Crystal  Space group  System  Method  Remark  Calculated band gap Eg [eV]  experimental value
AsAuPdSbSr  P4/nmm, No. 129  -  HSEsol  -  0.00  -
Cl₆Cs₂FeLi(110) surface  Fm3̄m, No. 225  7.1 Å thick layer  HSE12s  not the ground state  3.68  -
Au₇In₆Sb₂(0001) surface  P3̄m1, No. 164  18.7 Å thick layer  HSE06 hybrid DFT  -  0.00  -
Co4Ni3  P63/m  (0001) surface, 4.0 Å film  HSE06 hybrid DFT  -  0.00  -
zircon-type scandium vanadate(110) surface  I4₁/amd, No. 141  4.8 Å thick layer  HISS  -  5.14  bulk ScVO4 (I41/amd): optical gap = 3.49 eV (77 K, lowest band of the luminescence excitation spectrum)
zinc tellurite  Pnma, No. 62  -  N12  -  3.26  -
TaMo  P4/nmm  (100) surface, 4.8 Å film  HSE12s  -  0.00  -
ordered ZnSn₀.₅Si₀.₅As₂  I4̄2m, No. 121  -  HISS  -  1.03  -
ordered In₀.₅Ga₀.₅Te(101) surface  I4/mcm, No. 140  10.4 Å thick layer  HISS  -  0.33  -
Ag₂Au₅Cu(100) surface  I4/mmm, No. 139  6.0 Å thick layer  r2SCAN meta-GGA  -  0.00  -
AgCaGe₂(010) surface  P2₁/m, No. 11  6.4 Å thick layer  HISS  -  0.00  -
ordered W₂.₅Mo₀.₅Al  P4̄m2, No. 115  -  HSE03+SOC  -  0.00  -
Cu₂GeSe₃TeZn  Amm2, No. 38  -  HSE06 hybrid DFT  -  0.30  -
AsSSbSn₂Te₄  C2/m, No. 12  -  PBEsol0  -  0.54  -
MgCdSSe  Pm  -  HSE06 hybrid DFT  -  2.49  -
LaSn  Cmcm, No. 63  -  HSE06 hybrid DFT  -  0.00  -